orthorhombic NpO3Ra (space group Imma) by r²SCAN+U → mean Bader basin volume (Ra) 27.3 Å³, mean Bader basin volume (Np) 16.2 Å³, mean Bader basin volume (O) 15.0 Å³
monoclinic CrNa2SbTe4 (space group P2/m) by r²SCAN+rVV10 → mean Bader basin volume (Na) 10.3 Å³, mean Bader basin volume (Cr) 13.0 Å³, mean Bader basin volume (Sb) 23.9 Å³, mean Bader basin volume (Te) 42.8 Å³
tetragonal Co4NbSc3 (space group I4/mmm) by r²SCAN → plasma frequency 3.72 eV, rms Fermi velocity 4.62 ×10⁵ m/s, resistivity times mean free path 17.1 ×10⁻¹⁶ Ω m², lowest plasma frequency 3.51 eV, highest plasma frequency 3.82 eV, resistivity times mean free path along best axis 15.7 ×10⁻¹⁶ Ω m²
orthorhombic Mn2S4Sr (space group Fdd2) by r²SCAN with spin–orbit coupling → magnetic anisotropy constant 0.60 MJ/m³, magnetic anisotropy energy 0.29 meV per magnetic atom
tetragonal Ba5O21Tm8Zn4 (space group I4/m) by r²SCAN → energy of formation -3.23 eV per atom
monoclinic Al3F12NaRb2 (space group P21/m) by HSE → calculated band gap 9.35 eV
tetragonal Ga4ScTi2 (space group I4/mmm) by r²SCAN → calculated band gap 0.00 eV
triclinic Bi2O24P6V3 (space group P1) by r²SCAN+U → mean Bader basin volume (Bi) 19.4 Å³, mean Bader basin volume (V) 7.1 Å³, mean Bader basin volume (P) 2.8 Å³, mean Bader basin volume (O) 15.5 Å³
CaZnOS (space group Cmc21) by HSE → calculated least direct gap 3.94 eV, calculated band gap with spin-orbit coupling 3.94 eV [experiment: CaZnOS (P63mc): band gap 3.7 eV (experimental value quoted from Sambrook et al. 2007), band gap 4.27 eV (powder, diffuse reflectance)]
monoclinic Au9Pd3Sr (space group C2/m) by r²SCAN → reflectance (450 nm) 49 %, reflectance (550 nm) 52 %, reflectance (633 nm) 56 %, reflectance (650 nm) 57 %
tetragonal In5Mg4Sc (space group P4/mmm) by r²SCAN → plasma frequency 5.89 eV, rms Fermi velocity 8.87 ×10⁵ m/s, resistivity times mean free path 13.8 ×10⁻¹⁶ Ω m², lowest plasma frequency 3.81 eV, highest plasma frequency 6.69 eV, resistivity times mean free path along best axis 11.2 ×10⁻¹⁶ Ω m²
orthorhombic AlY2 (space group Cmcm) by r²SCAN → volume 26.6 Å³ per atom
rhombohedral As2BaTh (space group R-3m) by r²SCAN+rVV10 → energy above hull 0.0 meV/atom, cohesive energy 5.26 eV/atom, density 6.81 g/cm³, formation energy with spin-orbit coupling -1.590 eV/atom
rhombohedral PdSe (space group R3m) by r²SCAN → resistivity times mean free path along worst axis 42.5 ×10⁻¹⁶ Ω m²
monoclinic O10SrV4 (space group Cm) by r²SCAN+U → mean Bader basin volume (Sr) 17.5 Å³, mean Bader basin volume (V) 6.9 Å³, mean Bader basin volume (O) 14.3 Å³
tetragonal Ag2Ga2Sn (space group P4/mbm) by r²SCAN → field gradient Vzz (Sn) -7.67 ×10²¹ V/m², field gradient's asymmetry (Sn) 0.00
monoclinic C10H8Br2HgN2S2 (space group C2/c) by r²SCAN+rVV10 → mean Bader charge (N) -1.32 e, mean Bader charge (H) 0.10 e, mean Bader charge (Hg) 0.76 e, mean Bader charge (C) 0.18 e, mean Bader charge (S) 0.12 e, mean Bader charge (Br) -0.48 e
tetragonal HfNbRu2 (space group P4/mmm) by r²SCAN → mean interband ε2 from 800 to 2500 nm 30
Bi2Ti4O11 (space group C2/m) by GW (G0W0 from r²SCAN) → calculated least direct gap 4.20 eV, quasiparticle weight at valence top 0.74, quasiparticle weight at conduction bottom 0.74, calculated band gap with spin-orbit coupling 3.76 eV, calculated least direct gap with spin-orbit coupling 4.19 eV [experiment: Bi2Ti4O11 (monoclinic, C2/c): optical gap 3.24 eV (powder, UV-Vis diffuse reflectance)]
TiRuIrAl (space group F-43m) by r²SCAN → bulk over shear modulus 1.65, longitudinal sound speed 6.36 km/s, transverse sound speed 3.68 km/s, mean sound speed 4.09 km/s, Debye temperature 506 K, minimum lattice thermal conductivity 1.3 W/(m K)
triclinic CsF8InSn2 (space group P-1) by r²SCAN → energy above hull 41 meV/atom, cohesive energy 4.03 eV/atom, density 4.69 g/cm³, formation energy with spin-orbit coupling -2.633 eV/atom
rhombohedral AsHfNaSe (space group R3m) by r²SCAN → energy above hull 33 meV/atom, cohesive energy 4.44 eV/atom, density 6.35 g/cm³, formation energy with spin-orbit coupling -1.226 eV/atom
monoclinic NiP3V2 (space group C2/m) by r²SCAN → mean Bader charge (V) 1.21 e, mean Bader charge (Ni) 0.18 e, mean Bader charge (P) -0.86 e
orthorhombic As3Nb5 (space group Pnma) by r²SCAN → unscreened plasma energy of free electrons 1.92 eV, least unscreened plasma energy over polarisations 1.67 eV, lowest plasmon 20.92 eV, sunlight absorbed by an opaque piece 41 %, daylight through a 10 nm film 22 %, width of hyperbolic range 0.00 eV